Computed values

1. Ca2Cu2Sn in C2/c, (100) surface, 14.1 Å film: r2SCAN average distance from each atom to its closest neighbor 2.717 Å, slab thickness between the outermost nuclei 12.40 Å, minimum interatomic distance 2.456 Å
2. Ir3Hf in No. 221: AM05 V/N 15.0 Å³ per atom; vs experiment: volume = 15.23 Å³/atom (diffraction)
3. NiPdCo3 in No. 63: EAM (force field) V/N 12.0 Å³ per atom
4. RhMnBaP2 in No. 119: HSE06 (remark: doubtful: it includes the strain energy of another functional's geometry) ΔH_f -0.64 eV atom⁻¹
5. V7Ta3Ge6 in No. 189, In-on-Ge substitution (In_Ge) (next to 2 Ge, 2 Ta and 7 V), site fraction 1/12: PBEsol ΔE_sub 2.03 eV
6. PdCs2H6 in No. 225: SCAN+rVV10 ΔH_f -0.33 eV atom⁻¹
7. alpha-PbO2, S-on-O substitution (S_O), site fraction 1/16: SevenNet-0+D3(BJ) (machine-learned potential) ΔE_sub 2.00 eV
8. Cu2CdSiSe4 in Pmn21, C substituting for Se (site 2 of 3), 1 in 16: GAM (remark: doubtful: it includes the strain energy of another functional's geometry) ΔE_sub 3.90 eV
9. Al2CoRu2 in No. 139, (001) surface plane, thickness t = 14.0 Å: r2SCAN average distance from each atom to its closest neighbor 2.514 Å, slab thickness between the outermost nuclei 12.24 Å, minimum interatomic distance 2.467 Å
10. AuPdCs2O4 in No. 38: r2SCAN+SOC mean density of states in a window of roughly ±0.4 eV centred on E_F 0.548 states/eV per atom
11. Nb3Si2 in No. 127, Au-on-Si substitution (Au_Si), site fraction 1/12: vdW-DF3-opt1 ΔE_sub 1.17 eV
12. Al16Rh7Ti6 in No. 225, Au-on-Rh substitution (Au_Rh) (site 1 of 2), site fraction 1/7: PBEsol ΔE_sub 0.89 eV